Simulation summary

Co2NiGa3 in P4/mmm by r2SCAN => near-Fermi-level density of states (DOS, window half-width ≈ 0.2 eV) 0.456 states/eV per atom
MnCr6Ga6 in Immm by SCAN (remark: doubtful) => magnetization M 0.4 μB per atom
Sr2LuNbO6 in C2/m, using the Sr2LaNbO6 cell parameters by WC => calculated band-gap energy 3.0 eV
Sc2Pd6B in Fm-3m by PBEsol => enthalpy of formation -0.8 eV per atom
Au6InAl in P4/mmm, on the lattice of Pt6InAl by PBEsol (remark: without LO-TO splitting) => highest phonon wavenumber at q = 0 (without LO–TO splitting) 267 1/cm
Pu2O2Se in P-3m1 by PBEsol (remark: without LO-TO splitting) => highest phonon wavenumber at q = 0 (without LO–TO splitting) 396 1/cm
Hf4IrRh3As4 in P-43m by PBEsol => ν_H 0.339, longitudinal sound speed in the polycrystalline material 4.692 km s⁻¹, transverse sound velocity v_t of the polycrystalline aggregate 2.315 km s⁻¹, Debye temperature from elastic constants 294.2 K
CsCuBr3 in I4/mmm, uniaxial strain ε = +1.6% along [001] by r2SCAN => cell volume per atom 31 Å3/atom; vs experiment: unstrained CsCuBr3 (C2221): volume = 30.98 Å³/atom (diffraction)
Nb3WSi2C6 in P3m1 by MACE-MPA-0 (machine-learned potential) (remark: without LO-TO splitting) => highest phonon wavenumber at q = 0 (without LO–TO splitting) 628 1/cm
Ta3RhFe2Al3 in P-62m, using the Hf3RhFe2Al3 cell parameters by PBEsol => incompressibility 148 GPa
TaRhCoPt in Pmmm, uniaxial strain ε = +0.5% along [001] by PBEsol => magnetization M 0.2 μB per atom
Na3VSSe3 in R3m by HSE06 => enthalpy of formation -1.0 eV per atom